Formula; Space group; Case; Method; Volume per atom [Å^3/atom]; experimental value
HfSi3O8; C2/m; -; DFT (PBE); 9.1; -
MnO2; Fd-3m, #227; -1.5% biaxial strain in the (001) plane; CHGNet 0.3.0+D3(BJ) (machine-learned potential); 11.3; unstrained MnO2 (P42/mnm): volume 9.21 Å³/atom (diffraction)
AgFe2F7; C2/c, #15; -; PBE+U; 14.1; -
hcp Mg; P63/mmc; -; DFT (PBEsol); 22.5; volume 23.79 Å³/atom (diffraction)
Zr2VRu3Si3; Amm2, #38; -; DFT (PBE); 15.3; -
Ba2LaTaO6; R-3; -; DFT (PBEsol); 16.0; -
TiNi15Al4; P4/mmm, #123; +1.5% biaxial strain in the (110) plane; LAK; 11.7; -
CuZr; Cm; -; MACE-MPA-0 (machine-learned potential); 17.8; -
BaZrSi2; Amm2, #38; -; DFT (PBEsol); 24.9; -
cubic CaF2; -; +2% biaxial strain in the (001) plane; PET-OMat-S+D3(BJ) (machine-learned potential); 14.1; unstrained CaF2 (Fm-3m): volume 13.59 Å³/atom (diffraction)
Ba3HfTi2O9; Cm, #8; -; MACE-MPA-0 (machine-learned potential); 13.9; -
KLuS2; R-3m; at 2 GPa; DFT-LDA; 22.2; KLuS2 (R-3m) at ambient pressure: volume 24.61 Å³/atom (301 K, diffraction)